r2SCAN predicts that LuAgSSe (space group R-3m) has an atomic volume of 22.5 Å^3/atom. PET-OMat-S (machine-learned potential) gives Rb2TlI3 (space group Immm) (-0.75% biaxial strain in the (001) plane) an atomic volume of 49.6 Å^3/atom. r2SCAN+D3(BJ)-ATM gives Zr4Te3Se (space group I4mm) an atomic volume of 24.3 Å^3/atom. TM gives ScNi2In (space group Fm-3m) an atomic volume of 14.9 Å^3/atom. PBEsol predicts that LuCuSi (space group P6_3mc) (+1% biaxial strain in the (0001) plane) has an atomic volume of 16.8 Å^3/atom. In experiments on unstrained LuCuSi (P63/mmc), the volume is 17.33 Å³/atom (diffraction). PBEsol predicts that Ta2MoCu6Al3 (space group Cmmm) has an atomic volume of 13.4 Å^3/atom. PBEsol gives WNiIrRh (space group I-4m2) an atomic volume of 13.4 Å^3/atom. HSE06 gives Ba2ZnAl7 (space group P-4m2) an atomic volume of 23.3 Å^3/atom. PBEsol gives Nb2Pd3 (space group Immm) an atomic volume of 15.5 Å^3/atom. PET-OMAD-S (machine-learned potential) predicts that Tl2Se5 (space group I4/m) has an atomic volume of 27.8 Å^3/atom. GFN1-xTB (tight binding) predicts that In4PAs3 (space group C2/m) has an atomic volume of 19.5 Å^3/atom. r2SCAN gives rhombohedral NiF3 (space group R-3c) an atomic volume of 10.6 Å^3/atom.